Simulation summary

crystal & symmetry & case & experiment & method & result \\
\hline
Bi$_{2}$BrI$_{2}$Cl$_{3}$ & - & 2D sheet & - & PBEsol & E$_{mix}$ (reference: Bi$_{2}$BrI$_{5}$ and Bi$_{2}$BrCl$_{5}$ sheets of the same type) 5.577 meV/atom \\
tetragonal CdHg$_{4}$S$_{5}$ & I-4m2 & (1 0 0) slab, 8.5 Å thick film & - & PBE & average nearest-neighbor distance 2.512 angstrom; slab thickness d between the centres of the outermost atoms 6.784 angstrom; shortest nearest-neighbor distance 2.500 angstrom \\
rhombohedral GaS & R-3m & 2D sheet, N = 3 layers & GaS (P63/mmc): ionisation energy = 6.5 eV (ultraviolet photoemission in ultrahigh vacuum) & vdW-DF & IP 5.66 eV \\
Ga4Te3SSe2 & P1 & - & - & MACE-MPA-0 (machine-learned potential) & cell volume per atom 29.4 Å³ per atom \\
monoclinic K$_{6}$Cl$_{5}$Br & P2/m & (1 1 0) slab, 7.9 Å thick film & - & HSE06 & IP 6.26 eV \\
orthorhombic GeSc$_{2}$Se$_{2}$Te$_{2}$ & Imm2 & (1 0 0) slab, 8.5 Å thick film & - & PET-MAD-S 1.6 (machine-learned potential) & specific surface energy 0.24 J m-2 \\
tetragonal Co$_{2}$NiSi$_{6}$ & I4/mmm & - & - & PBE & length of lattice vector a 3.798 angstrom; unit-cell edge length c 16.14 angstrom; theoretical density 4.923 g cm⁻³; average nearest-neighbor distance 2.314 angstrom; shortest nearest-neighbor distance 2.301 angstrom \\
trigonal SrInAl$_{2}$As & P3m1 & As-site P, 1/6 substitution & - & rev-vdW-DF2 & density of states N(E) averaged over approximately E$_{F}$ ± 0.4 eV 0.386 states/eV per atom \\
alpha-SnSe & Pnma & sheet, 3 layers & SnSe (orthorhombic (GeS-type, Pnma)): ionisation energy = 4.92 eV ((100) face, XPS secondary cut-off) & rev-vdW-DF2 & IP 4.56 eV \\
rhombohedral ZnGa$_{2}$S$_{4}$ & R-3m & - & - & revPBE+D3(BJ) & calculated E$_{g}$ (direct) 1.265 eV \\
cubic GaB$_{3}$P$_{4}$ & P-43m & - & - & PBEsol0 & calculated width of the largest electronic gap close to E$_{F}$ 1.780 eV; calculated HOMO-LUMO gap 1.780 eV \\
AlNb2 & P63/mmc & neutral Al-on-Nb antisite (11-fold site), 36-atom cell & - & BLYP & density of states N(E) averaged over approximately E$_{F}$ ± 0.4 eV 0.693 states/eV per atom \\